Calculated properties

Calculations on rhombohedral InGa2Al3As6 in R3 with PET-MAD-S 1.6+D3(BJ) (machine-learned potential) yield a volume of 23 Å^3/atom.

With N12, we obtain for Ta11W in Cmmm a volume of 17 Å^3/atom.

Calculations on hexagonal Kr (krypton) in P6_3/mmc with PET-MAD-S 1.6+D3(BJ) (machine-learned potential) yield a volume of 47 Å^3/atom.

With GGA-PBEsol, we obtain for orthorhombic ordered Hf0.5Zr0.5OSe in Pmm2 (under an applied pressure of 4 GPa) a volume of 19 Å^3/atom.

Calculations on orthorhombic YZr7 in Immm with GGA-PBEsol yield a volume of 23 Å^3/atom.

With rMS-RPBEl, we obtain for trigonal Ga2AlN2P in P3m1 (under an applied pressure of 20 GPa) a volume of 12 Å^3/atom.

Calculations on orthorhombic Pt2B in Pnnm (under an applied pressure of 4 GPa) with GGA-PBEsol yield a volume of 13 Å^3/atom.

Calculations on CaLaScCu6 in P6/mmm with GGA-PBEsol yield a volume of 18 Å^3/atom.

Calculations on InAl3As4 in I4/mmm with r2SCAN-L yield a volume of 20 Å^3/atom.

With GGA-PBEsol, we obtain for rhombohedral Sc3FeSe6 in R-3 a volume of 22 Å^3/atom.

With GGA-PBEsol, we obtain for tetragonal Ag5Au2 in I4/mmm a volume of 17 Å^3/atom.

Calculations on trigonal TiRe2S4Se2 in P3m1 with r2SCAN+D3(BJ) yield a volume of 20 Å^3/atom.

Calculations on CdZr3O in Cmcm with PET-MAD-S 1.6 (machine-learned potential) yield a volume of 18 Å^3/atom.

With r²SCAN, we obtain for cubic Cs2NpBr6 in Fm-3m (remark: not the ground state) a volume of 39 Å^3/atom.

Calculations on orthorhombic WTi2IrO8 in Cmm2 (uniaxial strain ε = +0.75% along [001]) with r²SCAN yield a volume of 11 Å^3/atom.

With GGA-PBEsol, we obtain for monoclinic In5BNAs5 in Cm a volume of 23 Å^3/atom.

Calculations on tetragonal CdS (cadmium monosulfide) in P4_2/mnm with r²SCAN yield a volume of 27 Å^3/atom. As measured, CdS (F-43m) has a volume of 24.81 Å³/atom (diffraction).

Calculations on monoclinic BeCd3SeTe3 in Cm with PET-OMAD-S+D3(BJ) (machine-learned potential) yield a volume of 28 Å^3/atom.

Calculations on rhombohedral MgPb3Se2Te2 in R3m with GFN1-xTB (tight binding) yield a volume of 26 Å^3/atom.

With PET-OMAD-S (machine-learned potential), we obtain for orthorhombic Pb2ZnS2Se in Cmc2_1 a volume of 28 Å^3/atom.

With r²SCAN, we obtain for tetragonal HfZnPd6 in P4/mmm a volume of 15 Å^3/atom.

With GGA-PBEsol, we obtain for Zn6SnSiNF in F-43m a volume of 15 Å^3/atom.

Calculations on cubic Cu2MnGa in Fm-3m with MACE-MPA-0 (machine-learned potential) yield a volume of 13 Å^3/atom.

With CHGNet 0.3.0+D3(BJ) (machine-learned potential), we obtain for rhombohedral GeI3 in R-3 (remark: doubtful: it relaxed to a cell whose proportions differ from the given one's by over 8%) a volume of 38 Å^3/atom.

Calculations on triclinic ordered Mg0.25Hg0.25Zn0.5Te0.25Se0.75 in P1 with PET-OMAD-S+D3(BJ) (machine-learned potential) yield a volume of 25 Å^3/atom.

With PET-OMat-S+D3(BJ) (machine-learned potential), we obtain for bismuthinite (Bi2S3) in Pnma a volume of 24 Å^3/atom. In experiments on Bi2S3 (Pnma), the volume is 25.11 Å³/atom (diffraction).

Calculations on In6MoO12 in R-3 with PET-OMat-S (machine-learned potential) yield a volume of 13 Å^3/atom.

Calculations on trigonal CsZnCoH6 in P312 (under an applied pressure of 3 GPa) with MACE-MPA-0 (machine-learned potential) yield a volume of 12 Å^3/atom.

With GGA-PBEsol, we obtain for orthorhombic ordered Ba0.5Sr0.5Ga3Al0.5In0.5 in Imm2 ((010) biaxial strain, ε = +1%) a volume of 23 Å^3/atom.

With r²SCAN, we obtain for Pd9AgBi2 in P4/mmm (at 8 GPa) a volume of 16 Å^3/atom.

Calculations on MoAs in P63/mmc with GGA-PBEsol yield a volume of 16 Å^3/atom.

Calculations on monoclinic Cu2MgGeS2Se2 in C2 with MACE-MPA-0 (machine-learned potential) yield a volume of 22 Å^3/atom.